{"compound": "orthorhombic palladium antimonide PdSb2", "space_group": "Pnnm", "method": "GGA-PBEsol", "longitudinal speed of sound in a polycrystal [km/s]": 4.092, "transverse speed of sound in a polycrystal [km/s]": 1.929, "elastic Debye temperature [K]": 226.1}
{"compound": "NiPt2Au9", "space_group": "C2/m", "method": "GGA-PBEsol", "longitudinal speed of sound in a polycrystal [km/s]": 3.552, "transverse speed of sound in a polycrystal [km/s]": 1.346, "elastic Debye temperature [K]": 179.9}
{"compound": "tetragonal Co-Ni-Cd compound CoNiCd2", "space_group": "P4/mmm", "method": "GGA-PBEsol", "longitudinal speed of sound in a polycrystal [km/s]": 4.349, "transverse speed of sound in a polycrystal [km/s]": 2.073, "elastic Debye temperature [K]": 285.1}
{"compound": "rhombohedral hafnium indium nitride Hf2InN", "space_group": "R-3m", "method": "GGA-PBEsol", "longitudinal speed of sound in a polycrystal [km/s]": 4.692, "transverse speed of sound in a polycrystal [km/s]": 2.670, "elastic Debye temperature [K]": 347.5}
{"compound": "trigonal Hf-Zr-In compound HfZr3In2", "space_group": "P-3m1", "method": "HSE", "longitudinal speed of sound in a polycrystal [km/s]": 4.563, "transverse speed of sound in a polycrystal [km/s]": 2.485, "elastic Debye temperature [K]": 293.9}
{"compound": "In4Sb3P", "space_group": "P-43m", "method": "PET-OMAD-S (machine-learned potential)", "longitudinal speed of sound in a polycrystal [km/s]": 3.642, "transverse speed of sound in a polycrystal [km/s]": 1.886, "elastic Debye temperature [K]": 197.8}
{"compound": "FrCsRb2Pt2H4", "space_group": "Amm2", "method": "GGA-PBEsol", "longitudinal speed of sound in a polycrystal [km/s]": 1.994, "transverse speed of sound in a polycrystal [km/s]": 1.021, "elastic Debye temperature [K]": 118.0}
{"compound": "Ba3SiO5", "space_group": "P-43m", "method": "GGA-PBEsol", "longitudinal speed of sound in a polycrystal [km/s]": 4.794, "transverse speed of sound in a polycrystal [km/s]": 2.395, "elastic Debye temperature [K]": 305.5}
{"compound": "monoclinic CrGaNbVO8", "space_group": "Cm", "method": "GGA-PBEsol", "longitudinal speed of sound in a polycrystal [km/s]": 5.959, "transverse speed of sound in a polycrystal [km/s]": 3.321, "elastic Debye temperature [K]": 481.9}
{"compound": "cubic Zr-Pd compound Zr3Pd", "space_group": "Pm-3n", "method": "PET-OMat-S (machine-learned potential)", "longitudinal speed of sound in a polycrystal [km/s]": 4.034, "transverse speed of sound in a polycrystal [km/s]": 1.415, "elastic Debye temperature [K]": 174.4}
{"compound": "NaPd2H", "space_group": "Fd-3m", "method": "MACE-MPA-0 (machine-learned potential)", "longitudinal speed of sound in a polycrystal [km/s]": 3.908, "transverse speed of sound in a polycrystal [km/s]": 1.726, "elastic Debye temperature [K]": 228.3}
{"compound": "TiCuCoAl", "space_group": "F-43m", "method": "PET-OMat-S (machine-learned potential)", "longitudinal speed of sound in a polycrystal [km/s]": 5.969, "transverse speed of sound in a polycrystal [km/s]": 2.883, "elastic Debye temperature [K]": 410.7}
{"compound": "half-Heusler LiCaP", "space_group": "F-43m", "method": "PET-OMAD-S (machine-learned potential)", "longitudinal speed of sound in a polycrystal [km/s]": 5.787, "transverse speed of sound in a polycrystal [km/s]": 2.796, "elastic Debye temperature [K]": 333.1}
{"compound": "triclinic LiAgHgSiSe3Te", "space_group": "P1", "method": "GGA-PBEsol", "longitudinal speed of sound in a polycrystal [km/s]": 3.200, "transverse speed of sound in a polycrystal [km/s]": 1.586, "elastic Debye temperature [K]": 180.1}
{"compound": "tetragonal Nb2Mo2VCr3C4", "space_group": "I4mm", "method": "GGA-PBEsol", "longitudinal speed of sound in a polycrystal [km/s]": 8.009, "transverse speed of sound in a polycrystal [km/s]": 4.584, "elastic Debye temperature [K]": 678.9}
{"compound": "V6RuCo", "space_group": "Pm-3", "method": "PET-OMat-S (machine-learned potential)", "longitudinal speed of sound in a polycrystal [km/s]": 6.707, "transverse speed of sound in a polycrystal [km/s]": 3.503, "elastic Debye temperature [K]": 495.0}
{"compound": "monoclinic CsRbLi2HfSe4", "space_group": "P2", "method": "GGA-PBEsol", "longitudinal speed of sound in a polycrystal [km/s]": 2.603, "transverse speed of sound in a polycrystal [km/s]": 1.511, "elastic Debye temperature [K]": 160.9}
{"compound": "GaAl4P5", "space_group": "Imm2", "method": "GGA-PBEsol", "longitudinal speed of sound in a polycrystal [km/s]": 7.424, "transverse speed of sound in a polycrystal [km/s]": 4.165, "elastic Debye temperature [K]": 505.1}
{"compound": "cubic Sr-Y-Ir compound SrYIr4", "space_group": "F-43m", "method": "PET-MAD-S 1.6 (machine-learned potential)", "longitudinal speed of sound in a polycrystal [km/s]": 4.115, "transverse speed of sound in a polycrystal [km/s]": 1.966, "elastic Debye temperature [K]": 249.3}
{"compound": "cubic Cu-Ag compound CuAg", "space_group": "Fd-3m", "method": "PET-OMAD-S (machine-learned potential)", "longitudinal speed of sound in a polycrystal [km/s]": 4.311, "transverse speed of sound in a polycrystal [km/s]": 2.011, "elastic Debye temperature [K]": 278.4}
{"compound": "rhombohedral Mo3AsP2", "space_group": "R32", "method": "r²SCAN", "longitudinal speed of sound in a polycrystal [km/s]": 7.096, "transverse speed of sound in a polycrystal [km/s]": 4.117, "elastic Debye temperature [K]": 551.5}
{"compound": "monoclinic silver gold bismuth oxide AgAuBi2O4", "space_group": "C2/m", "method": "GGA-PBEsol", "longitudinal speed of sound in a polycrystal [km/s]": 3.137, "transverse speed of sound in a polycrystal [km/s]": 1.445, "elastic Debye temperature [K]": 185.8}
{"compound": "monoclinic Ca-Au-Ga compound Ca2AuGa3", "space_group": "Cm", "method": "GGA-PBEsol", "longitudinal speed of sound in a polycrystal [km/s]": 4.160, "transverse speed of sound in a polycrystal [km/s]": 2.380, "elastic Debye temperature [K]": 287.0}
{"compound": "trigonal vanadium rhenium tungsten phosphide V3ReW2P6", "space_group": "P-31m", "method": "GGA-PBEsol", "longitudinal speed of sound in a polycrystal [km/s]": 6.853, "transverse speed of sound in a polycrystal [km/s]": 4.098, "elastic Debye temperature [K]": 568.2}
{"compound": "cubic Ta-Ni compound TaNi5", "space_group": "F-43m", "method": "EAM (force field)", "longitudinal speed of sound in a polycrystal [km/s]": 4.679, "transverse speed of sound in a polycrystal [km/s]": 2.398, "elastic Debye temperature [K]": 350.6}
{"compound": "monoclinic Sr2Ca4Te3Se3", "space_group": "C2/m", "method": "GGA-PBEsol", "longitudinal speed of sound in a polycrystal [km/s]": 4.232, "transverse speed of sound in a polycrystal [km/s]": 2.481, "elastic Debye temperature [K]": 264.2}
{"compound": "monoclinic Ca-Ir-Rh-Ag compound Ca4Ir3RhAg2", "space_group": "Cm", "method": "GGA-PBEsol", "longitudinal speed of sound in a polycrystal [km/s]": 4.118, "transverse speed of sound in a polycrystal [km/s]": 2.067, "elastic Debye temperature [K]": 251.1}
{"compound": "Nb2HfC3", "space_group": "Immm", "method": "GGA-PBEsol", "longitudinal speed of sound in a polycrystal [km/s]": 7.728, "transverse speed of sound in a polycrystal [km/s]": 4.680, "elastic Debye temperature [K]": 684.7}
{"compound": "monoclinic Ga2Al2As2PSb", "space_group": "P2", "method": "GFN1-xTB (tight binding)", "longitudinal speed of sound in a polycrystal [km/s]": 4.782, "transverse speed of sound in a polycrystal [km/s]": 2.489, "elastic Debye temperature [K]": 289.3}
{"compound": "rock-salt InTe", "method": "PET-OMAD-S (machine-learned potential)", "longitudinal speed of sound in a polycrystal [km/s]": 3.132, "transverse speed of sound in a polycrystal [km/s]": 1.567, "elastic Debye temperature [K]": 170.3, "observed": "InTe (I4/mcm): Debye temperature 169 K (single crystal, calorimetric, T^3 term of the specific heat)"}
{"compound": "monoclinic barium strontium cadmium antimonide BaSr3Cd2Sb4", "space_group": "Cm", "method": "GGA-PBEsol", "longitudinal speed of sound in a polycrystal [km/s]": 3.300, "transverse speed of sound in a polycrystal [km/s]": 1.847, "elastic Debye temperature [K]": 189.1}
{"compound": "MnNiGa", "space_group": "I4mm", "method": "GGA-PBEsol", "longitudinal speed of sound in a polycrystal [km/s]": 5.381, "transverse speed of sound in a polycrystal [km/s]": 2.832, "elastic Debye temperature [K]": 413.3}